HgI (I4/mmm), -2% biaxial strain in the (001) plane | HSE06+D3 | calculated smallest direct gap 2.669 eV | energy relative to the unstrained cell 1.514 meV/atom | mean in-plane stress, positive in tension -0.448 GPa
TlScF$_{6}$ (R$\bar{3}$, rhombohedral) | DFT-PBEsol | calculated smallest direct gap 4.167 eV
beta-lithium orthotantalate | DFT-HSE06 | calculated smallest direct gap 6.322 eV; vs experiment: smallest direct gap 4.85 eV (diffuse reflectance)
Cd$_{2}$Hg$_{3}$ZnS$_{6}$ (Cm, monoclinic), at 8 GPa | DFT-HSE06 | calculated smallest direct gap 1.547 eV
CdHgZn$_{2}$Te$_{2}$Se$_{2}$ (P1, triclinic), constrained to the MgHgZn$_{2}$Te$_{2}$Se$_{2}$ lattice | DFT-HSE06 | calculated smallest direct gap 1.290 eV | hole mass (harmonic mean over directions) 0.209 m_e
CsBaTeF (P4/nmm) | DFT-r2SCAN | calculated smallest direct gap 1.550 eV
C$_{10}$H$_{8}$Cl$_{2}$F$_{2}$N$_{2}$Pt (P$\bar{1}$, triclinic), at 0.5 GPa | HISS | calculated smallest direct gap 4.292 eV
Hg$_{2}$SnSiP$_{4}$ (I$\bar{4}$, tetragonal), constrained to the Hg$_{2}$GeSiP$_{4}$ lattice | PBE0 | calculated smallest direct gap 2.268 eV
Mg$_{4}$Mo$_{3}$WN$_{8}$ (Imm2, orthorhombic), under biaxial strain of -3% in the (001) plane, other dimensions fixed | GW (G0W0 from r2SCAN) | calculated smallest direct gap 2.057 eV
Ba4PTe2Br (I4/mmm) | DFT-r2SCAN | calculated smallest direct gap 1.244 eV
chalcopyrite silver gallium selenide, +2.25% shear, axes [001] and [110] | DFT-HSE06 | calculated smallest direct gap 1.447 eV | median energy of the optical transitions 5.864 eV | energy relative to the unstrained cell 1.002 meV/atom | shear stress 0.568 GPa; vs experiment: unstrained AgGaSe2 (chalcopyrite, I-42d): band gap 1.8 eV (298 K)
HfZr2S3Se3 (Cm), +1.6% biaxial strain in the (001) plane | HLE16 | calculated smallest direct gap 1.190 eV
InBr (Cmcm), -4.5% biaxial strain in the (010) plane | AM05 | calculated smallest direct gap 1.134 eV; vs experiment: unstrained InBr (Cmcm): smallest direct gap 2.33 eV (2 K, polarised reflection)
In4GaScN6 (P3), on the lattice of In4GaAlN6 | DFT (LDA) | calculated smallest direct gap 0.976 eV
Mg$_{2}$AgF$_{5}$ (Cmcm, orthorhombic) | optB88-vdW | calculated smallest direct gap 2.262 eV
GaSBr (Amm2, orthorhombic) | r2SCAN+D3(BJ) | calculated smallest direct gap 2.609 eV
CaAgTeF (P4/nmm), +1% uniaxial strain along [001] | WC | calculated smallest direct gap 1.204 eV
Cs2AlGaC4O12 (P-1), +2% uniaxial strain along [100] | DFT-HSE06 | calculated smallest direct gap 6.097 eV | median energy of the optical transitions 14.75 eV
In$_{7}$P$_{5}$As$_{2}$ (I$\bar{4}$m2, tetragonal), biaxially strained by +3% in the (100) plane | DFT-HSE06 | calculated smallest direct gap 0.594 eV
SrInAlS$_{4}$ (P4/nbm, tetragonal), constrained to the SrGaAlS$_{4}$ lattice | DFT-r2SCAN | calculated smallest direct gap 3.537 eV
BaSrMgGa$_{2}$As$_{4}$ (Cm, monoclinic) | HSEsol | calculated smallest direct gap 0.714 eV
CuGaSnSe$_{4}$ (I$\bar{4}$, tetragonal) | evGW0@PBEsol | calculated smallest direct gap 1.398 eV
La$_{2}$Zr$_{2}$S$_{7}$ (Fd$\bar{3}$m, cubic) | SG4 | calculated smallest direct gap 1.357 eV
C$_{14}$H$_{14}$Cl$_{2}$N$_{2}$O$_{4}$Pt (C2/c, monoclinic), at 3 GPa | r2SCAN+D3(BJ) | calculated smallest direct gap 2.395 eV
W$_{2}$SSe$_{2}$Te (P3m1, trigonal), biaxially strained by +0.8% in the (0001) plane | HSEsol | calculated smallest direct gap 1.168 eV
GaNaTe₂ (P-4m2), lattice fixed to that of AgGaTe₂ | B1WC | calculated smallest direct gap 1.364 eV | median energy of the optical transitions 5.508 eV
Hg$_{3}$HfSe$_{2}$Br$_{6}$ (P2$_{1}$/c, monoclinic), +3.38% shear, axes [100] and [010] | DFT-HSE06 | calculated smallest direct gap 3.074 eV | energy relative to the unstrained cell 1.159 meV/atom | shear stress 0.355 GPa
SnPtS$_{2}$Se$_{2}$ (Pm, monoclinic), constrained to the TiPtS$_{2}$Se$_{2}$ lattice | GW (G0W0 from r2SCAN) | calculated smallest direct gap 1.416 eV
C18H12N2O2 (C2), at 4 GPa | HISS | calculated smallest direct gap 3.795 eV
AgC$_{2}$N$_{3}$ (silver dicyanamide) (Pnma, orthorhombic), at 4 GPa | DFT-HSE06 | calculated smallest direct gap 5.015 eV
In5Ga3Te8 (P3m1) | HSE06@PBE | calculated smallest direct gap 0.860 eV
Mg$_{2}$SiS$_{4}$ (P$\bar{3}$m1, trigonal), uniaxial strain ∥ [11$\bar{2}$0]: +2%, transverse dimensions constant | DFT-HSE06 | calculated smallest direct gap 3.283 eV | energy relative to the unstrained cell 1.550 meV/atom | uniaxial stress, positive in tension 1.482 GPa